First-principles data

Q: What does HSE06 give for TaW2Ga (No. 123)?
A: The Debye temperature (elastic) is 348.1 K.

Task: estimate the BEEF-vdW result for TaNb6Pd (No. 200).
Answer: theoretical energy band gap 0.00 eV

Task: estimate the LAK result for Sn2GeSi (No. 5) (+1.2% strain applied along the [100] axis).
Answer: elastic strain energy 1.260 meV/atom and uniaxial normal stress (compression negative) 1.141 GPa

Q: What does PBEsol give for Zn5Ge (No. 12)?
A: The volume is 15.0 A^3/atom.

Task: estimate the r2SCAN result for Cs2RbTlCl4 (I4/mmm) (-1% uniaxial strain along [001]).
Answer: elastic strain energy 0.468 meV/atom and uniaxial normal stress (compression negative) -0.392 GPa

Q: What does optPBE-vdW give for VF2Cl2 (No. 13) (at a pressure of 4.5 GPa)?
A: The magnetic moment is 0.20 Bohr magnetons per atom.

Q: What does r2SCANh+SOC give for Hg2SeS (C2/m)?
A: The theoretical direct gap E_g,dir is 1.038 eV.

Q: What does r2SCAN give for Ti2VMoN2 (No. 44) (-3% [001] uniaxial strain, lateral dimensions fixed)?
A: The lowest optical-branch frequency at the BZ center (negative for an imaginary mode) is 170.8 cm^-1.

Q: What does PBEsol+SOC give for TiCo2Pt (No. 123)?
A: The D(E) averaged from about 0.2 eV below to about 0.2 eV above E_F is 0.907 states/eV per atom, the largest local magnetic moment (spin contribution) is 1.067 μB and the highest atom-resolved orbital moment m_L in absolute value is 0.064 μB.

Task: estimate the r2SCAN result for Zn2Si2PAs3 (C2) (+3% biaxial strain in the (001) plane, other dimensions held) (remark: without LO-TO splitting).
Answer: top zone-centre optical mode 411 cm^-1

Task: estimate the PBEsol result for AlInWO6 (No. 149).
Answer: bulk elastic modulus 229 GPa

Measurements on HgF2 (Fm-3m) find a = 5.54 Å (fluorite type).
Task: estimate the rev-vdW-DF2 result for fluorite-type mercuric fluoride.
Answer: mass density 9.039 g/cm3, mean distance to the closest neighbouring atom 2.423 Å, cell parameter a 5.597 Å and average Hg-site bond length (6 nearest neighbors) 2.423 Å

Q: What does HSE06 give for TiSi3C4 (No. 156) (at a pressure of 7.5 GPa)?
A: The theoretical energy band gap is 1.74 eV.

In experiments on Zr2Co (I4/mcm), the formation enthalpy is -79.19 kJ/mol (298 K, direct synthesis calorimetry).
Task: estimate the MACE-MPA-0 (machine-learned potential) result for Zr2Co (I4/mcm).
Answer: formation energy -0.26 eV per atom

Task: estimate the PET-OMat-S (machine-learned potential) result for Sn3C (No. 166).
Answer: volume 21.8 A^3/atom

Task: estimate the MEAM (force field) result for L12 Pt3Al (remark: without LO-TO splitting).
Answer: top zone-centre optical mode 358 cm^-1

Task: estimate the r2SCAN result for In4Co4BiSb3 (No. 215) (remark: without LO-TO splitting).
Answer: top zone-centre optical mode 195 cm^-1

Q: What does BEEF-vdW give for In3Ga3AlP7 (No. 160)?
A: The effective mass of electrons is 0.11 m_0.

Q: What does PBEsol give for Na4GaI5 (No. 12) (remark: doubtful)?
A: The effective mass of electrons is 0.51 m_0.

Q: What does GAM give for TaMoCN (No. 164)?
A: The volume is 10.6 A^3/atom.

Task: estimate the r2SCAN-L result for MgB (No. 166).
Answer: volume 12.4 A^3/atom

Task: estimate the HSE06 result for InBi (indium bismuthide) (No. 216) (remark: doubtful: it includes the strain energy of another functional's geometry).
Answer: structural energy difference relative to the P4/nmm form -38.09 meV/atom

Q: What does PBEsol+DMFT give for VTaAl6 (No. 123)?
A: The theoretical energy band gap is 0.00 eV.

Q: What does PET-OMat-S (machine-learned potential) give for In2GaAsSb2 (No. 8) (remark: without LO-TO splitting)?
A: The top zone-centre optical mode is 148 cm^-1.

Q: What does r2SCAN give for MgHgSn2AsP3 (P1)?
A: The effective mass of electrons is 0.07 m_0.

Q: What does PBEsol give for YNiO3 (yttrium nickelate) (No. 167) (in the LaNiO3 lattice)?
A: The mean distance to the closest neighbouring atom is 2.011 Å and the average Y-site bond length (9 nearest neighbors) is 2.548 Å.

Q: What does HSE06 give for Cs3RbTe2 (P-4m2) (at 0.5 GPa)?
A: The theoretical energy band gap is 2.57 eV.

Q: What does HSE06 give for Lu2NS (No. 160) (in the Sc2NS lattice)?
A: The theoretical energy band gap is 0.00 eV.

Q: What does PBEsol give for HgGa4P4Te (No. 160) (-1.2% isotropic strain within the (0001) plane) (remark: without LO-TO splitting)?
A: The top zone-centre optical mode is 365 cm^-1.

Task: estimate the HSE12 result for TiNbAl4 (No. 38).
Answer: volume 15.7 A^3/atom

Task: estimate the LDA result for HfAgZn (No. 187).
Answer: D(E) averaged from about 0.2 eV below to about 0.2 eV above E_F 0.496 states/eV per atom and Fermi-surface average of v_F 5.180 10⁵ m/s

Task: estimate the MS2 result for Ti3Ga (No. 223).
Answer: D(E) averaged from about 0.2 eV below to about 0.2 eV above E_F 1.209 states/eV per atom